First-principles data

When YAlO3 (P63/mmc) is measured, the volume is 12.34 Å³/atom (diffraction). At the LDA level, YAlO3 in P21/m shows a volume of 13.0 Å³ per atom. According to PET-OMat-S (machine-learned potential), Nb6VPt in Pm-3 has a volume of 17.6 Å³ per atom. According to MACE-MPA-0 (machine-learned potential), Ge5Si3 in Pm (+3.6% biaxial strain in the (001) plane) has a volume of 23.4 Å³ per atom. In experiments on unstrained Pt (Fm-3m), the volume is 15.08 Å³/atom (diffraction). At the WC level, fcc platinum (+1% [001] uniaxial strain) shows a volume of 15.2 Å³ per atom. At the r2SCAN level, cubic TaRuSb in No. 216 (+2.4% [001] uniaxial strain) shows a volume of 19.6 Å³ per atom. In experiments on unstrained ZnTe (F-43m), the volume is 28.08 Å³/atom (diffraction). At the revTPSS level, sphalerite zinc telluride (+2.4% [001] uniaxial strain) shows a volume of 28.2 Å³ per atom. At the r2SCAN level, YCuSnSe3 in Ama2 shows a volume of 24.6 Å³ per atom. At the r2SCAN level, rhombohedral Ca$_{4}$MgSe$_{5}$ in No. 166 shows a volume of 24.9 Å³ per atom.